DFT results

According to HISS, Ga$_2$Si$_2$O$_7$ (110) (C2/m, monoclinic) (4.8 Å thick layer) has an E$_{vac}$ − E$_{VBM}$ of 9.74 eV.
At the PBEsol level, SnAu$_3$Sc$_4$ (10$\bar{1}$0) (R$\bar{3}$m, rhombohedral) (4.2 Å thick layer) shows a workfunction of 3.62 eV.
At the r2SCAN+D3(BJ) level, a free-standing 2D crystal of ordered MoSe$_{1.5}$Te$_{0.5}$ (Pm, monoclinic) (1-layer slab) shows a cleaving energy of 0.41 J/m^2.
According to rev-vdW-DF2, Bi$_2$BaO$_4$ (C2/m, monoclinic) has a cell length a of 19.55 Å, a unit cell dimension b of 4.463 Å, a length of lattice vector c of 6.193 Å, a density of 7.615 g/cm³, an average nearest-neighbor distance of 2.171 Å and a β (conventional cell) of 92.03 °.
At the HSE06 level, a neutral P vacancy (next to 2 Al and 2 Ga) in GaAl2P2As (Cm) (36-atom cell) (remark: doubtful) shows a total spin moment m$_s$ of the cell of 0.000 μB and a maximum spin magnetic moment on a single atom of 0.000 μB.
According to HSE06, Pb5S4Te (Immm) has a computed minimum direct band gap of 0.652 eV.
At the PBEsol level, Bi$_2$RuNaO$_6$ (001) (P2$_1$/c, monoclinic) (8.0 Å thick layer) (remark: not the ground state) shows a workfunction of 4.11 eV.
According to LDA, Y4ZnGa3 (Imm2) has a density of electronic states g(E) within roughly 0.2 eV on either side of the Fermi level of 0.957 states/eV per atom.
According to HSE06, Al$_2$PtBa (11$\bar{2}$0) (R3m, rhombohedral) (6.5 Å thick layer) (remark: doubtful) has a density of electronic states g(E) within roughly 0.2 eV on either side of the Fermi level of 0.681 states/eV per atom.
According to HISS, double perovskite OsFeCa$_2$O$_6$ (010) (11.0 Å thick layer) has a maximum spin magnetic moment on a single atom of 4.207 μB.
According to PET-OMat-S (machine-learned potential), CoZr$_2$ (I4/mcm, tetragonal) has a formation energy from the elements of -0.26 eV per atom. In the lab, it shows a formation enthalpy of -79.19 kJ/mol (298 K, direct synthesis calorimetry).
According to HSE06, a free-standing 2D crystal of Ge$_2$AlTaO$_6$ (R3, rhombohedral) (2-layer stack) (remark: doubtful) has an E$_{vac}$ − E$_{VBM}$ of 6.00 eV.
At the r2SCAN level, a neutral N interstitial in NpH3 (P-3m1) (48-atom cell, H-rich) (remark: doubtful: it includes the strain energy of another functional's geometry) shows a formation energy E$_f$ of -1.68 eV.
According to MS1, Al$_4$Cr$_2$Zr (I4/mmm, tetragonal) (remark: doubtful: the cells may differ in a second way, such as a distortion that only some of them made, so their differences needn't come from the stated change) has a density of electronic states g(E) within roughly 0.4 eV on either side of the Fermi level of 0.671 states/eV per atom.
According to PET-OMat-S (machine-learned potential), MnZrGe (I4/mmm, tetragonal) has an elastic constant C$_{44}$ of 82.73 GPa, a Hill-averaged Poisson ratio of 0.259, a longitudinal sound speed in the polycrystalline material of 5.488 km s⁻¹, a polycrystalline shear wave velocity of 3.130 km s⁻¹ and a θ$_D$ from elastic constants of 407.0 K.
At the HSEsol+SOC level, Ni replacing Co (next to 8 Si) in Co$_3$VSi$_5$ (I$\bar{4}$m2, tetragonal) (on 1 of 12 sublattice sites) shows a density of electronic states g(E) within roughly 0.4 eV on either side of the Fermi level of 0.243 states/eV per atom.
According to PBEsol, the (110) surface of CoPd2Al3 (P4/mmm) (6.2 Å film) has a workfunction of 4.85 eV.
According to PBEsol, a neutral Cs interstitial in Cs2SeS2 (Cmc21) (40-atom cell, from the pure elements) (remark: doubtful) has a formation energy E$_f$ of 0.76 eV.
At the vdW-DF3-opt2 level, Sr replacing La (3-fold site) in Pt$_2$La$_7$Te$_2$ (Imm2, orthorhombic) (on 1 of 21 sublattice sites) (remark: doubtful: it includes the strain energy of another functional's geometry) shows a substitution energy E$_{sub}$ of 0.18 eV.
According to HSE06, CuPt (110) (Pmc2$_1$, orthorhombic) (11.4 Å thick layer) has a computed bandgap energy of 0.00 eV.
At the r2SCAN level, Zr5Al3 (I4/mcm) shows a V/N of 20.6 Å3/atom.
According to LDA, SnZr$_6$GeSi$_2$ (Amm2, orthorhombic) has a density of electronic states g(E) within roughly 0.4 eV on either side of the Fermi level of 0.751 states/eV per atom.
At the r2SCAN level, the (110) surface of Cu2CdGeSe4 (Pmn21) (10.4 Å film) shows an E$_{vac}$ − E$_{VBM}$ of 4.96 eV.
According to r2SCAN+SOC, InLa$_2$ (010) (Pnma, orthorhombic) (8.3 Å thick layer) (remark: doubtful: it includes the strain energy of another functional's geometry) has a surface formation energy of 0.81 J/m^2.